DFT results

phenacite-type germanium nitride, started as P63 by PET-OMAD-S (machine-learned potential) -> energy per atom referenced to the P63/m structure 0.00 meV atom⁻¹
ThNi2Si2 (space group I4/mmm) by DFT-PBEsol (remark: without LO-TO splitting) -> top zone-centre optical mode 371 1/cm
Hf4NbN5 (space group I4/mmm) by DFT-PBEsol -> unit cell dimension a 3.160 angstrom, lattice constant c 22.44 angstrom, ρ 13.00 g/cm³, avg. NN distance r_NN 2.219 angstrom
GeSi5C6 (space group P3m1), -4.5% biaxial strain in the (0001) plane by GW (G0W0 from PBE) -> calculated band gap 2.06 eV
V3C2F (space group P-4m2), +1.2% biaxial strain in the (001) plane by DFT-PBE -> net magnetization 0.31 Bohr magnetons per atom
Ta7Co6 μ phase, +2.25% shear strain between [0001] and [11-20] by EAM (force field) -> strain-induced change in total energy 0.533 meV atom⁻¹, τ 0.522 GPa
SnPbSSe, isolated sheet by AM05 (remark: without LO-TO splitting) -> top zone-centre optical mode 261 1/cm
CsCl-type ScCu by DFT-PBE -> bulk modulus B 89 GPa
MnCoPd3Pt3 (space group Pmm2), on the lattice of MnCoPd3Fe3 by DFT-PBEsol -> density of states within about 0.2 eV of the Fermi energy 1.199 states/eV per atom, electron spin polarization in an energy window around E_F -35.98 %, highest spin moment of any atom 3.632 μ_B
Ru5NiGe3Si3 (space group Imm2), +2.4% uniaxial strain along [010], other dimensions held by DFT-PBEsol -> density of states within about 0.4 eV of the Fermi energy 0.432 states/eV per atom, strain-induced change in total energy 7.160 meV atom⁻¹, uniaxial stress (tension positive) 7.318 GPa
AlB5N6 (space group R32), +0.8% uniaxial strain along [11-20] by GFN1-xTB (tight binding) -> calculated band gap 2.21 eV
MgSnO2 (space group Imma), -1.2% uniaxial strain along [010] by PET-OMAD-S+D3(BJ) (machine-learned potential) -> strain-induced change in total energy 1.458 meV atom⁻¹, uniaxial stress (tension positive) -2.551 GPa
Li2GeTeO6 (space group R3) by HSEsol -> calculated band gap 3.08 eV; vs experiment: band gap 4.65 eV (powder, diffuse reflectance)
Cd5S3Se2 (space group R3m), +3% biaxial strain in the (0001) plane by HSEsol -> calculated band gap 1.55 eV
FePtGa2 (space group P4/mmm) by DFT-PBEsol -> average v_F 4.726 10⁵ m/s
CuAl4 (space group Ccce) by DFT-PBE -> density of states within about 0.2 eV of the Fermi energy 0.330 states/eV per atom
Pt3NiTe4 (space group R3m), -3.6% uniaxial strain along [11-20], other dimensions held by rev-vdW-DF2 (remark: doubtful) -> strain-induced change in total energy 12.94 meV atom⁻¹
Ruddlesden-Popper Ba2ZrO4 (space group I4/mmm) by DFT-PBEsol -> calculated E_g (direct) 3.167 eV
InAlPSb (space group P3m1) by MS2 -> m_e* 0.11 m0
Zn3CdS2Te2 (space group P4/mmm) by PET-MAD-S 1.6 (machine-learned potential) -> formation enthalpy -0.35 eV per atom
lanthanum ferrite (LaFeO3) (space group Pm-3m), at 6 GPa by DFT-PBEsol -> volume per atom 10.7 A^3/atom; vs experiment: LaFeO3 (Pnma) at ambient pressure: volume 12.10 Å³/atom (50 K, diffraction)
aluminum nitride (AlN) by MACE-MPA-0 (machine-learned potential) -> formation enthalpy -1.46 eV per atom; vs experiment: formation enthalpy -318 kJ/mol (hexagonal, 298 K)
Sn4Si4C5Ge3 (space group P3m1), -1.2% biaxial strain in the (0001) plane by DFT (LDA) -> density of states within about 0.4 eV of the Fermi energy 0.152 states/eV per atom
lutetium tantalate (LuTaO4) (space group P-4m2), at 5 GPa by DFT-r2SCAN -> volume per atom 10.9 A^3/atom; vs experiment: LuTaO4 (P2/c) at ambient pressure: volume 11.92 Å³/atom (diffraction)
SrCaTi2O6 (space group I-42m), -1.6% biaxial strain in the (001) plane by DFT (LDA) (remark: doubtful) -> harmonic mean of the directional hole effective masses 1.061 m0
La3AlO6 (space group P3m1) by DFT-PBE -> volume per atom 14.9 A^3/atom
bismuth antimonide (BiSb) (space group P4/mmm), started as P4/mmm by DFT-PBEsol -> volume per atom 31.3 A^3/atom
Co5Pd3Ga2Ge2 (space group Pmm2), at 4.5 GPa by MACE-MPA-0 (machine-learned potential) -> volume per atom 12.8 A^3/atom
MoMnB2 (space group I41md) by MACE-MPA-0 (machine-learned potential) -> formation enthalpy -0.48 eV per atom
Ti3HfCP3 (space group R3m), -4.5% uniaxial strain along [0001] by DFT-PBE -> density of states within about 0.2 eV of the Fermi energy 0.516 states/eV per atom, strain-induced change in total energy 15.99 meV atom⁻¹, uniaxial stress (tension positive) -7.384 GPa
SrSc2TiO6 (space group Pmc21) by DFT-r2SCAN (remark: doubtful) -> m_e* 2.64 m0
Mg3ZnTe4 (space group R-3m) by DFT-PBEsol -> volume per atom 25.0 A^3/atom